Calculated properties

MgSiN2 [No. 156] by DFT-PBE => lattice constant a 3.108 Å, lattice constant c 5.299 Å, density 3.011 g/cm³, mean distance to the nearest neighbour 1.793 Å, shortest distance between two atoms 1.646 Å; vs measured: MgSiN2 (Pna21): density = 3.12 g/cm³ (X-ray density, X-ray powder diffraction)
manganese copper aluminum carbide (Mn6CuAlC2) [No. 123], Fe replacing Mn (FeMn) (site 1 of 3), 1 of 24 replaced by DFT-PBEsol => lattice constant a 3.765 Å, lattice constant c 7.531 Å, mean distance from the doped site to its 2 nearest neighbours 1.866 Å, change in volume per atom -0.288 %
MoSeTe [R3m] by r2SCAN+D3(BJ) => lattice constant a 3.421 Å, lattice constant c 20.23 Å, density 7.352 g/cm³, mean distance to the nearest neighbour 2.596 Å, mean spacing of the layers 6.742 Å
strontium hafnium oxide (SrHfO3) [No. 74], Bi replacing Sr (BiSr), 1 of 6 replaced by DFT-PBE => lattice constant a 5.843 Å, lattice constant b 8.184 Å, lattice constant c 5.869 Å, change in volume per atom 0.948 %
indium antimonide (InSb) [No. 44] by DFT-PBEsol => lattice constant a 5.576 Å, lattice constant b 5.975 Å, lattice constant c 3.207 Å, density 7.354 g/cm³, mean distance to the nearest neighbour 3.002 Å, shortest distance between two atoms 3.002 Å; vs measured: InSb (cubic, F-43m): density = 5.775 g/cm³ (300 K)
Sn3Ge2Si [P3m1] by DFT-PBEsol => lattice constant a 4.270 Å, lattice constant c 10.66 Å, density 5.222 g/cm³, mean distance to the nearest neighbour 2.576 Å, shortest distance between two atoms other than H 2.470 Å
copper selenide (CuSe2) [No. 58] by DFT-PBEsol => lattice constant a 4.987 Å, lattice constant b 6.106 Å, lattice constant c 3.727 Å, density 6.481 g/cm³, mean distance to the nearest neighbour 2.415 Å, shortest distance between two atoms 2.363 Å; vs measured: a = 5.103, b = 6.292, c = 3.812 Å (diffraction, on the paper's own axes)
Mo-Al compound Mo3Al8 [No. 12] by DFT-r2SCAN => lattice constant a 9.174 Å, lattice constant b 3.633 Å, lattice constant c 10.03 Å
ordered AlP0.5Sb0.5 [No. 25], Pb replacing Al (PbAl) (next to 3 P and 1 Sb), 1 of 12 replaced by DFT-PBEsol => lattice constant a 4.177 Å, lattice constant b 12.51 Å, lattice constant c 5.802 Å, mean distance from the doped site to its 4 nearest neighbours 2.763 Å, change in volume per atom 3.125 %
ordered Ta0.5Nb0.5N [No. 174], W replacing Ta (WTa) (3-fold site), with 16.7% tungsten by DFT-r2SCAN => lattice constant a 5.215 Å, lattice constant c 5.815 Å, mean distance from the doped site to its 3 nearest neighbours 1.999 Å, change in volume per atom -0.363 %
ordered Si0.5Ge0.375Sn0.125 [No. 160], Mg replacing Sn (MgSn), 1 of 4 replaced by DFT-PBE => lattice constant a 4.012 Å, lattice constant c 40.19 Å, mean distance from the doped site to its 4 nearest neighbours 2.578 Å, change in volume per atom -0.572 %
half-Heusler ZrPtSn, Ga replacing Sn (GaSn), 1 of 16 replaced by DFT-r2SCAN => lattice constant a 6.369 Å, mean distance from the doped site to its 4 nearest neighbours 2.720 Å, change in volume per atom -0.412 %
ordered InP0.5As0.5 [No. 156] by DFT-PBEsol => lattice constant a 4.213 Å, lattice constant c 6.925 Å, density 5.234 g/cm³, mean distance to the nearest neighbour 2.567 Å, shortest distance between two atoms 2.550 Å
lithium carbide (LiC6) [No. 65] by DFT-PBE => lattice constant a 4.326 Å, lattice constant b 7.494 Å, lattice constant c 3.747 Å
Ag-Al compound AgAl3 [No. 12] by DFT-PBE => lattice constant a 9.532 Å, lattice constant b 2.959 Å, lattice constant c 4.838 Å
hafnium tantalum germanide (HfTa2Ge6) [No. 21] by DFT-PBEsol => lattice constant a 4.982 Å, lattice constant b 8.596 Å, lattice constant c 6.826 Å
ordered Sn0.375Si0.625 [No. 160] by DFT-PBE => lattice constant a 4.186 Å, lattice constant c 41.05 Å
Sn2Si3C4Ge [Cm] by DFT-r2SCAN => lattice constant a 5.921 Å, lattice constant b 3.420 Å, lattice constant c 14.45 Å
gallium aluminum nitride (Ga2AlN3) [No. 186], Zn replacing Ga (ZnGa) (site 2 of 2), 1 of 16 replaced by DFT-PBEsol => lattice constant a 3.155 Å, lattice constant c 15.43 Å, mean distance from the doped site to its 4 nearest neighbours 1.990 Å, change in volume per atom 0.138 %
palladium cobalt silicide (PdCo2Si6) [No. 164] by DFT (LDA) => lattice constant a 3.765 Å, lattice constant c 9.756 Å, density 5.447 g/cm³, mean distance to the nearest neighbour 2.278 Å, shortest distance between two atoms 2.226 Å
NbOI2 [No. 5], Ta replacing Nb (TaNb), with 25% tantalum by r2SCAN+D3(BJ) => lattice constant a 15.45 Å, lattice constant b 3.876 Å, lattice constant c 7.518 Å, mean distance from the doped site to its 2 nearest neighbours 1.937 Å, change in volume per atom -0.520 %
Mg2GeHfO6 [R3] by DFT-r2SCAN => lattice constant a 5.136 Å, lattice constant c 13.81 Å
GeSnSTe [No. 160], P replacing S (PS), 1 of 7 replaced by DFT-PBE => lattice constant a 4.145 Å, lattice constant c 21.61 Å, mean distance from the doped site to its 6 nearest neighbours 2.787 Å, change in volume per atom -2.657 %
Hg, (001) film, about 8 Å thick by DFT-PBE => lattice constant a 3.848 Å, mean distance to the nearest neighbour 3.534 Å, height between the outermost atoms 6.772 Å